Au2 Ga2 Hf1 La1 (P-6m2, No. 187); LDA+SOC (remark: doubtful: it includes the strain energy of another functional's geometry); formation energy: -0.71 eV/atom
ordered Mg0.5Zn0.5S0.5Se0.5 (P4/mmm, No. 123); r2SCAN; formation energy: -1.08 eV/atom
Mn3Ni (Pm-3m); optB88-vdW (remark: doubtful: it includes the strain energy of another functional's geometry); formation energy: 0.01 eV/atom
Pb7 S1 Te6 (R-3m, No. 166); MACE-MPA-0 (machine-learned potential); formation energy: -0.44 eV/atom
Ba1 F5 Sc1 (P4/mmm, No. 123); r2SCAN; formation energy: -4.18 eV/atom
ordered PbSe0.8Te0.2 (I4/mmm, No. 139); r2SCAN+SOC (remark: doubtful: it includes the strain energy of another functional's geometry); formation energy: -0.52 eV/atom
η-AuSn4 (Ccce, No. 68); optB86b-vdW; formation energy: -0.13 eV/atom; vs expt.: AuSn4 (Aea2): formation enthalpy = -39.5 kJ/mol, or -0.0819 eV per atom (by solution calorimetry)
ordered In0.5Al0.25Ga0.25S (I-42m, No. 121); PET-MAD-S 1.6 (machine-learned potential); formation energy: -0.86 eV/atom
Mg2SnO4 (Imma); PBEsol; formation energy: -2.26 eV/atom
C2 Mo1 N2 Nb3 (Pmm2, No. 25); r2SCAN; formation energy: -0.73 eV/atom
Al1 Ge1 Ta6 (Pm-3, No. 200); MACE-MPA-0 (machine-learned potential); formation energy: -0.21 eV/atom
Heusler ZrCu2In; rMS-RPBEl; formation energy: -0.29 eV/atom
As1 P2 Se1 Y4 (P2/m, No. 10); r2SCAN+D3(BJ) (remark: doubtful: it includes the strain energy of another functional's geometry); formation energy: -2.02 eV/atom
Cu2 F6 Ti1 (P-31m, No. 162); HSE06; formation energy: -2.50 eV/atom
Ag1 Ni2 Si1 (I4/mcm, No. 140); PBEsol; formation energy: -0.16 eV/atom
ordered In0.5Al0.5Te (Cm, No. 8); rVV10; formation energy: -0.37 eV/atom